DFT results

When ScAgCd$_{2}$ (space group Fm$\bar{3}$m, #225) ((111) in-plane biaxial strain of +1.6%, no out-of-plane cell relaxation) is calculated with DFT-PBEsol (remark: without LO-TO splitting), the highest optical phonon frequency at Γ is 207 cm⁻¹.

We ran DFT-r2SCAN on Ag$_{2}$O$_{3}$ (silver(III) oxide) (space group Fdd2, #43) (-3% equibiaxial strain in (100)) (remark: without LO-TO splitting) and found that its highest optical phonon frequency at Γ is 609 cm⁻¹.

When PtRh$_{2}$Al$_{4}$ (space group Cmmm, #65) is calculated with rSCAN (remark: doubtful: it includes the strain energy of another functional's geometry), the E$_{form}$ is -1.03 eV atom⁻¹.

Measurements on GdAlO3 (Pnma) find an ordered moment of 6.1 μB (for Gd, below 0.83 of the Néel temperature, neutron diffraction). When GdAlO3 (space group R-3c) is calculated with DFT-PBEsol, the maximum spin magnetic moment on a single atom is 6.787 μ_B.

We ran BEEF-vdW on Y$_{2}$Lu$_{2}$O (space group P4/mmm, #123) and found that its calculated band gap is 0.00 eV.

We ran SevenNet-0 (machine-learned potential) on Mg$_{2}$Pb$_{5}$Se$_{2}$Te$_{5}$ (space group R3m, #160) and found that its E$_{form}$ is -0.55 eV atom⁻¹.

Experiment gives unstrained TeO2 (P43212) a highest zone-centre phonon of 786 cm⁻¹ (single crystal, 85 K, Raman scattering). When TeO$_{2}$ (tellurium dioxide) (space group C2, #5) (+1.5% equibiaxial strain in (100)) is calculated with DFT-r2SCAN (remark: without LO-TO splitting), the highest optical phonon frequency at Γ is 775 cm⁻¹.

We ran AM05 on PdSn (space group P63/mmc) and found that its softest optical mode frequency at q = 0 (negative if unstable) is 111.2 cm⁻¹.

We ran DFT-PBEsol on SiSe2 (space group Fdd2) and found that its softest optical mode frequency at q = 0 (negative if unstable) is 24.46 cm⁻¹.

When Pb$_{4}$CdS$_{3}$Se$_{2}$ (space group I4mm, #107) is calculated with DFT-HSE06, the E$_{form}$ is -0.57 eV atom⁻¹.

When BaIrRhO$_{6}$ (space group P312, #149) is calculated with LAK (remark: doubtful: it includes the strain energy of another functional's geometry), the E$_{form}$ is -1.49 eV atom⁻¹.

When Hf$_{2}$CrMn$_{3}$ (space group R$\bar{3}$m, #166) (-1.5% strain applied along the [1$\bar{1}$00] axis) is calculated with DFT-PBEsol, the electronic density of states near the Fermi level (within about 0.2 eV) is 1.000 states/eV per atom, the spin polarization near E$_{F}$ is 33.93 %, the maximum spin magnetic moment on a single atom is 0.890 μ_B, the strain energy is 1.683 meV/atom and the stress along the uniaxial loading direction (positive for tension) is -2.617 GPa.

We ran MACE-MPA-0 (machine-learned potential) on BaPdSnSi$_{2}$ (space group I4mm, #107) (sheared by +3% between the [001] and [110] axes) and found that its softest optical mode frequency at q = 0 (negative if unstable) is 80.29 cm⁻¹.

When InGa3AsSb3 (space group P3m1) is calculated with vdW-DF-C09, the calculated band gap is 0.00 eV.

When Pd$_{5}$SnSi (space group P4/mmm, #123) is calculated with DFT-r2SCAN, the electronic density of states near the Fermi level (within about 0.2 eV) is 0.142 states/eV per atom.

We ran Stillinger-Weber (force field) on CdZn5S4Te2 (space group Cm) and found that its VRH shear modulus G is 33.29 GPa, its Young's modulus E in the Hill approximation is 88.22 GPa, its Poisson's ratio ν$_{H}$ in the Hill approximation is 0.325, its aggregate compressional wave velocity V$_{P}$ is 5.165 km/s, its transverse sound velocity v$_{t}$ of the polycrystalline aggregate is 2.629 km/s and its Θ$_{D}$ (elastic) is 305.6 K.

When TaCoGe (space group P4/nmm) is calculated with DFT-HSE06, the E$_{form}$ is -0.25 eV atom⁻¹.

When VPd$_{3}$Se$_{4}$ (space group P$\bar{4}$3m, #215) is calculated with optB88-vdW (remark: without LO-TO splitting), the highest optical phonon frequency at Γ is 291 cm⁻¹.

When In2NAs (space group Pmc21) (on the lattice of In2NP) is calculated with WC, the calculated band gap is 0.00 eV.

We ran MACE-MPA-0 (machine-learned potential) on ordered In$_{1.5}$Al$_{0.5}$O$_{3}$ (space group R3, #146) and found that its bulk modulus K is 165 GPa.

When Cd$_{2}$ZnS$_{3}$ (space group P3m1, #156) is calculated with DFT-r2SCAN, the calculated band gap is 1.69 eV.

When YTi3 (space group P63/mmc) (on the lattice of YZr3) is calculated with r2SCAN+SOC, the calculated band gap is 0.00 eV.

We ran DFT-PBEsol on YCuAu4 (space group R3m) and found that its bulk modulus K is 143 GPa.

When CdSnS$_{3}$ (space group R$\bar{3}$, #148) is calculated with DFT (LDA), the orientationally averaged effective hole mass (harmonic average) is 0.763 mₑ, the VRH shear modulus G is 18.21 GPa, the Young's modulus E in the Hill approximation is 50.43 GPa, the elastic tensor component C$_{11}$ is 131.9 GPa and the elastic tensor component C$_{12}$ is 72.44 GPa.

When HfCdGa$_{2}$ (space group P4/mmm, #123) is calculated with DFT-PBEsol, the softest optical mode frequency at q = 0 (negative if unstable) is 100.6 cm⁻¹.

We ran DFT-r2SCAN on Ge$_{3}$C (space group P6$_{3}$mc, #186) and found that its ρ$_{ph}$(300 K) in the ab plane is 47.17 uOhm cm, its ρ$_{c}$ (phonon-limited, 300 K) is 199.6 uOhm cm, its λ$_{ep}$ is 0.326 and its electronic mean free path at T = 300 K is 7.905 nm.

We ran DFT-r2SCAN on LaRu2Ge2 (space group I4/mmm) and found that its E$_{form}$ is -0.74 eV atom⁻¹.

We ran DFT-PBEsol on Hf$_{8}$In (space group I4/mmm, #139) and found that its bulk modulus K is 109 GPa.

We ran SevenNet-l3i5 (machine-learned potential) on Ba2Y2Li3Ag (space group I4mm) (remark: doubtful: it relaxed to a cell whose proportions differ from the given one's by over 8%) and found that its bulk modulus K is 21 GPa.

We ran PET-MAD-S 1.6 (machine-learned potential) on LaCdZnAl2 (space group I-4m2) and found that its VRH shear modulus G is 35.83 GPa, its Young's modulus E in the Hill approximation is 93.05 GPa, its elastic tensor component C$_{11}$ is 119.2 GPa, its elastic tensor component C$_{12}$ is 39.81 GPa, its elastic tensor component C$_{13}$ is 66.81 GPa and its elastic tensor component C$_{33}$ is 109.8 GPa.

When Pb3SnS4 (space group R-3m) (at 4 GPa) is calculated with DFT-r2SCAN, the softest optical mode frequency at q = 0 (negative if unstable) is 42.05 cm⁻¹.

We ran DFT-HSE06 on Pb2Sn2Se2TeS (space group Cm) and found that its calculated E$_{g}$^dir is 0.580 eV.